Formula, Space group, System, Method, Result, observed
YTaO4 (yttrium tantalate), P21, under biaxial strain of +1.6% in the (001) plane, HSE06@PBE, theoretical E_g (direct) 5.106 eV, unstrained YTaO4 (C2/c): band gap 5.0 eV (transmittance)
HfZrN2, P-6m2, -, PET-OMat-S (machine-learned potential), atomic volume 11.9 Å^3/atom, -
BaPb2Sn3O9, P4/mmm, +1.5% axial strain in the [110] direction, PBEsol, theoretical E_g (direct) 1.494 eV, -
hexagonal La2O3, P-3m1, -, r²SCAN, atomic volume 16.4 Å^3/atom, La2O3 (Ia-3): volume 18.62 Å³/atom (diffraction)
Hf3GeO8, Pmm2, -, SevenNet-l3i5 (machine-learned potential), atomic volume 11.2 Å^3/atom, -
tsumoite (bismuth monotelluride), -, under biaxial strain of -1.2% in the (0001) plane, r²SCAN+D3(BJ), theoretical energy band gap 0.00 eV, -
SnSi3O8, C2, under biaxial strain of -1.5% in the (001) plane, MACE-MPA-0 (machine-learned potential), avg. in-plane stress (+ = tension) -0.489 GPa, -
B20 cobalt monosilicide, P213, -, revPBE, atomic volume 11.0 Å^3/atom, -
B1 yttrium monotelluride, -, -, LAK, electronic density of states near the Fermi level (within about 0.2 eV) 0.587 states/eV per atom; mean Fermi speed 7.911 10⁵ m/s, -
FeCo2Pd, P4mm, under biaxial strain of +1.2% in the (110) plane, PBE, theoretical energy band gap 0.00 eV, -
NaI (sodium iodide), I41/amd, -, PBE+D3(BJ), "orientationally averaged electronic relative permittivity ε_r,∞ 3.390; long-wavelength index of refraction (isotropic average) 1.841; optical birefringence (extraordinary minus ordinary) -0.001", "NaI (phase not stated): refractive index 1.7745 (at 589 nm, cubic); NaI (rock-salt, Fm-3m): electronic permittivity 2.91 (square of optical refractive index)"
YSc2Ga2N5, Imm2, "uniaxial strain ∥ [001]: +1.6%, transverse dimensions constant", LDA, direction-averaged hole mass m_h (harmonic mean) 0.441 m0; elastic strain energy 3.182 meV atom⁻¹; longitudinal stress in uniaxial tension (+) or compression (−) 5.630 GPa, -
CdIn2Se4 (cadmium indium selenide), P-42m, -1.2% axial strain in the [100] direction, PBEsol, softest optical mode frequency at q = 0 (negative if unstable) 49.04 cm⁻¹, -
L10-ordered iron palladium, -, at 1.5 GPa, CHGNet 0.3.0 (machine-learned potential), enthalpy relative to the CsCl-type phase -8.550 meV atom⁻¹, -
Pb5STe4, C2/m, -, MACE-MPA-0 (machine-learned potential), E_form -0.44 eV per atom, -
L11 PtCu, R-3m, +2% biaxial strain in the (0001) plane, MS2, theoretical energy band gap 0.00 eV, -